The (10$\bar{1}$0) surface of trigonal NiCu$_{2}$Al$_{3}$ (space group P$\bar{3}$m1) (14.3 Å thick film) was studied in DFT-PBEsol, where its electron work function equals 4.56 eV. tetragonal Ni$_{3}$Cu$_{2}$Al$_{5}$ (space group P4/mmm) was studied in DFT-PBE, where its c$_{33}$ equals 163.6 GPa, its c$_{44}$ equals 111.2 GPa, its Voigt-Reuss-Hill Poisson ratio ν$_{VRH}$ equals 0.297, its longitudinal sound velocity v$_{l}$ (polycrystalline) equals 6.343 km/s, its isotropic aggregate V$_{S}$ equals 3.407 km/s and its elastic Debye temperature θ$_{D}$ equals 487.1 K. Within PET-MAD-S 1.6+D3(BJ) (machine-learned potential), GaSb (gallium antimonide) is found to have a mean atomic volume of 28.4 Å3/atom. Within SevenNet-l3i5 (machine-learned potential), Fe2Co3Ni3 (space group P4mm) is found to have a shear modulus (VRH average) of 71.56 GPa, an aggregate Young's modulus Y (VRH) of 184.6 GPa, a c$_{11}$ of 193.3 GPa, a c$_{12}$ of 132.2 GPa, a c$_{13}$ of 120.0 GPa and a c$_{33}$ of 189.8 GPa. Within HSEsol, the (11$\bar{2}$0) surface of trigonal GaAlNP (space group P3m1) (8.7 Å thick film) is found to have an electron affinity (EA) of 3.84 eV. $\mathrm{Sn_{Sb}}$ in orthorhombic Li$_{2}$RuSb$_{2}$ (space group Cmcm) (doped with 25% tin) was studied in SCAN, where its DOS near E$_{F}$ (about ±0.4 eV) equals 0.497 states/eV per atom. The (001) surface of rock-salt tin monoselenide (space group Fm$\bar{3}$m) (12.1 Å thick film) was studied in DFT-HSE06, where its calculated direct band gap equals 0.845 eV. Measurements on bulk SnSe (orthorhombic (GeS-type, Pnma)) find a smallest direct gap of 1.07 eV (single crystal, 20 K, photoreflectance). Within DFT-PBEsol, a neutral Si vacancy (site 2 of 2) in α-Si3N4 (space group P31c) (28-atom cell) is found to have an average outward displacement of the defect's nearest neighbors of 0.119 Å and a maximum atomic displacement in the host lattice of 0.277 Å. $\mathrm{Ga_{Re}}$ in cubic HgReO$_{3}$ (space group Pm$\bar{3}$m) (1 out of 8) was studied in DFT-r2SCAN (remark: doubtful), where its substitution energy equals -1.07 eV. $\mathrm{Se_{P}}$ in tetragonal Zr$_{2}$Ge$_{2}$PCl (space group P4mm) (1 out of 4) was studied in rSCAN (remark: doubtful), where its DOS near E$_{F}$ (about ±0.4 eV) equals 0.249 states/eV per atom. The (100) surface of orthorhombic NaGeNO (space group Pca2$_{1}$) (11.2 Å thick film) was studied in DFT-PBEsol, where its mean NN distance equals 1.894 Å, its height difference between the highest and lowest nuclei in the film equals 9.678 Å and its shortest interatomic distance equals 1.726 Å. Within HSE06@PBE, the (100) surface of tetragonal HfGeO$_{4}$ (hafnium germanate) (space group I$\bar{4}$m2) (7.7 Å thick film) is found to have an electron affinity (EA) of 3.49 eV. The (10$\bar{1}$0) surface of trigonal HfTa$_{2}$C$_{3}$ (space group P$\bar{3}$m1) (11.0 Å thick film) was studied in DFT-PBEsol, where its DOS near E$_{F}$ (about ±0.2 eV) equals 0.291 states/eV per atom. Within DFT-PBEsol, orthorhombic CaAu$_{2}$Si$_{2}$ (space group Fmmm) is found to have a lattice parameter along the a axis of 6.094 Å, a cell length b of 6.085 Å, a lattice parameter c of 9.990 Å, a mass per unit volume of 8.790 g/cc, a mean NN distance of 2.590 Å and an avg. distance from Au to its 4 NNs of 2.537 Å. Within PBE+D3(BJ), a 2D sheet of monoclinic ordered W$_{0.75}$Mo$_{0.25}$S$_{1.75}$Te$_{0.25}$ (space group Cm) (1 layer thick) is found to have an E$_{form}$ of -0.74 eV atom⁻¹. trigonal ordered In$_{0.25}$Al$_{0.75}$N (space group P3m1) was studied in DFT (LDA), where its calculated direct band gap equals 1.495 eV. Within rev-vdW-DF2, neutral $\mathrm{V_{Mg}}$ in β-magnesium chloride (space group P$\bar{3}$m1) (27-site supercell) is found to have an average outward displacement of the defect's nearest neighbors of 0.065 Å and a maximum atomic displacement in the host lattice of 0.066 Å. Within LAK, a 2D sheet of monoclinic ZrSSe (space group C2/m) (1 layer thick) is found to have an electron affinity (EA) of 5.19 eV. The (11$\bar{2}$0) surface of trigonal ordered Cd$_{0.5}$Hg$_{0.5}$S (space group P3m1) (4.2 Å thick film) was studied in HSE06@PBE, where its valence band maximum below the vacuum level equals 6.51 eV. The (10$\bar{1}$0) surface of trigonal In$_{2}$AlP$_{3}$ (space group P$\bar{3}$m1) (13.2 Å thick film) was studied in DFT-PBEsol, where its DOS near E$_{F}$ (about ±0.2 eV) equals 0.266 states/eV per atom. The (100) surface of tetragonal Ga$_{3}$PSb$_{2}$ (space group I$\bar{4}$m2) (6.3 Å thick film) was studied in DFT-PBE (remark: doubtful), where its electron work function equals 4.58 eV. AlIn2GaO6 (space group R3) was studied in WC, where its calculated E$_{g}$ equals 2.12 eV. Within HSE06@PBE, the (001) surface of rock-salt PbTe (space group Fm-3m) (16.1 Å film) is found to have a valence band maximum below the vacuum level of 4.68 eV. As measured, PbTe (Fm-3m) has an ionisation energy of 5 eV (photoemission threshold). monoclinic ordered CdSe$_{0.1}$S$_{0.1}$Te$_{0.8}$ (space group Pm) was studied in DFT-PBEsol, where its avg. distance from S to its 4 NNs equals 2.609 Å and its avg. distance from Se to its 4 NNs equals 2.703 Å. Within r²SCAN+rVV10, trigonal Mg$_{2}$CdCl$_{6}$ (space group P$\bar{3}$1m) is found to have a largest normal-mode wavenumber at the simulation cell's Brillouin-zone center of 317.5 cm^-1. A neutral Cu interstitial in MgCdSn2O6 (space group R3) (40-atom cell, from the pure elements) was studied in DFT (LDA) (remark: doubtful: it includes the strain energy of another functional's geometry), where its defect formation enthalpy ΔH$_{f}$ equals 2.91 eV. Neutral $\mathrm{V_{N}}$ in tetragonal Cu$_{2}$NF (space group P$\bar{4}$m2) (32-atom supercell, referenced to the pure elements) was studied in DFT-PBEsol (remark: doubtful: it includes the strain energy of another functional's geometry), where its defect formation enthalpy ΔH$_{f}$ equals -1.10 eV. The (100) surface of tetragonal Ni$_{2}$B (dinickel boride) (space group I4/mcm) (4.9 Å thick film) was studied in DFT (LDA), where its DOS near E$_{F}$ (about ±0.2 eV) equals 0.583 states/eV per atom. A 2D sheet of ordered Hf$_{0.5}$Ti$_{0.25}$Zr$_{0.25}$Se$_{1.75}$Te$_{0.25}$ was studied in DFT-PBEsol, where its mean NN distance equals 2.624 Å, its thickness between the outermost atoms equals 3.477 Å, its lattice parameter along the a axis equals 3.650 Å, its cell length b equals 12.77 Å, its avg. distance from Hf to its 6 NNs equals 2.666 Å and its avg. distance from Ti to its 6 NNs equals 2.570 Å. Within rev-vdW-DF2, the (100) surface of orthorhombic SnSi$_{2}$CGe$_{2}$ (space group Imm2) (3.8 Å thick film) is found to have a calculated E$_{g}$ of 0.85 eV. A neutral Hf vacancy in C15 HfW2 (space group Fd-3m) (24-atom cell) was studied in DFT-PBEsol, where its average outward displacement of the defect's nearest neighbors equals -0.003 Å and its maximum atomic displacement in the host lattice equals 0.005 Å. Within DFT-PBEsol, the (010) surface of monoclinic ordered PtS$_{0.5}$Se$_{1.5}$ (space group Cm) (5.6 Å thick film) (remark: doubtful) is found to have a DOS near E$_{F}$ (about ±0.2 eV) of 0.393 states/eV per atom.